Simulation summary

compound  symmetry  system  experiment  functional  remark  result
Cd1 O6 Sr2 Zn3  C2  -  -  HISS+SOC  -  bulk modulus 129 GPa
Be3 Cd1 Se1 Te3  Amm2  -  -  PBEsol+D3(BJ)  -  lowest optical phonon at the zone centre (negative if imaginary) 44.69 cm⁻¹; mean electronic relative permittivity 7.603; long-wavelength refractive index (mean over directions) 2.757
Cd1 Mg3 S2 Te3 Zn1  Cm  -2.4% biaxial strain in the (001) plane  -  MACE-MPA-0 (machine-learned potential)  -  volume 28.7 Å³ per atom
1T-SiTe2  P-3m1  -1% uniaxial strain along [11-20]  -  DFT-LDA  -  density of states within about 0.2 eV of the Fermi level 0.471 states/eV per atom; mean Fermi velocity 5.321 10⁵ m/s
Ca2 Ir1 Si1  Amm2  -  -  HSE06 hybrid DFT  -  density of states within about 0.2 eV of the Fermi level 0.375 states/eV per atom; mean Fermi velocity 4.931 10⁵ m/s
Al1 In2 Mg1  F222  -  -  HSE12  -  density of states within about 0.4 eV of the Fermi level 0.340 states/eV per atom; energy of mixing from MgIn3 and MgAl3 in the I4/mmm structure 61.56 meV/atom
Cu1 In1 Ni2  P4/mmm  -  -  DFT-LDA  -  density of states within about 0.2 eV of the Fermi level 0.319 states/eV per atom; energy relative to the I4/mmm structure 11.02 meV/atom
N1 Sb1 Te1  P2_1/c  -  -  rVV10  -  energy of formation 0.05 eV per atom
HfSn4Se10  P-3m1  -  -  rVV10  without LO-TO splitting  top optical phonon 236 cm⁻¹
vacancy-ordered double perovskite Cs2TeBr6  Fm-3m  -  -  HSE06@PBE  -  calculated smallest direct gap 2.945 eV
Cl6 Fe1 In1  P-1  -  -  HSE06 hybrid DFT  -  highest zone-centre vibration of the computed cell 320.2 cm⁻¹
In1 Ni2 Sn1  P4/mmm  -  -  SevenNet-l3i5 (machine-learned potential)  -  elastic constant C44 9.90 GPa; Poisson's ratio (Hill average) 0.465; longitudinal speed of sound in a polycrystal 3.505 km/s; transverse speed of sound in a polycrystal 0.892 km/s; elastic Debye temperature 120.5 K
Cu1 Hf1 Ni2  I4/mmm  -  -  LAK  -  volume 13.6 Å³ per atom
C1 N3 Nb2 W2  Pmm2  -  -  SOGGA  -  volume 10.4 Å³ per atom
Al2In  Pmmn  on the lattice of Mg2In  -  r2SCAN+rVV10  -  calculated band gap 0.00 eV
KCuTe  P-6m2  -  KCuTe (P63/mmc): volume 28.57 Å³/atom (diffraction)  DFT-LDA  -  volume 26.7 Å³ per atom
Ir4Sb4TeSe3  R3  -  -  vdW-DF3-opt1  doubtful: it includes the strain energy of another functional's geometry  energy of formation -0.41 eV per atom
TlGaSSe  C2/m  -  -  DD-r2SCANH  -  calculated band gap 0.96 eV
AcCuF6  C2/m  at 10 GPa  -  DFT (PBEsol)  -  highest zone-centre vibration of the computed cell 611.7 cm⁻¹; largest spin moment on one atom 1.106 μB
B20 RuGe  -  -3% uniaxial strain along [001]  -  PET-OMat-S (machine-learned potential)  -  energy relative to the unstrained cell 5.603 meV/atom; uniaxial stress, positive in tension -4.331 GPa
Cu1 La2  P-3m1  -  -  SCAN  -  calculated band gap 0.00 eV
O6 Ru1 Sr2 Ti1  I4/m  -  -  SevenNet-l3i5 (machine-learned potential)  -  volume 12.4 Å³ per atom
zinc blende AlSb  -  at 2 GPa  AlSb (F-43m) at ambient pressure: highest zone-centre phonon 319 cm⁻¹ (infrared reststrahlen reflectivity)  r2SCAN meta-GGA  without LO-TO splitting  top optical phonon 328 cm⁻¹
Mo1 Nb2 V1  Fm-3m  -  -  r2SCAN meta-GGA  -  density of states within about 0.2 eV of the Fermi level 1.247 states/eV per atom; mean Fermi velocity 5.011 10⁵ m/s
HfSiGe2O8  Cmmm  -  -  DFT (PBEsol)  -  transverse speed of sound in a polycrystal 4.424 km/s; elastic Debye temperature 685.5 K
Be1 Hg1 Te4 Zn2  P-4m2  -  -  DFT (PBEsol)  -  calculated smallest direct gap 0.879 eV
Co2 Nb1 Zr2  Immm  +3.6% biaxial strain in the (001) plane, other dimensions held  -  MACE-MPA-0 (machine-learned potential)  -  lowest optical phonon at the zone centre (negative if imaginary) 75.57 cm⁻¹
CuAu-type InGaP2  -  1 + 1 superlattice  -  r2SCAN meta-GGA  -  lattice thermal conductivity across the c axis at 300 K 63.26 W/(m K); lattice thermal conductivity along the c axis at 300 K 54.91 W/(m K)
Al2 Ga2 N5 Sc1  R3m  +1% biaxial strain in the (0001) plane  -  vdW-DF-cx  -  calculated band gap 2.59 eV
Cu3Au-type MnPt3  -  -  volume 14.80 Å³/atom (diffraction)  SCAN  -  volume 14.4 Å³ per atom
C1 Ge4  R3m  +1% biaxial strain in the (0001) plane  -  HSE06 hybrid DFT  -  volume 18.7 Å³ per atom
Ag3 Ca2 La1  P4/mmm  -  -  DFT (PBEsol)  -  volume 24.8 Å³ per atom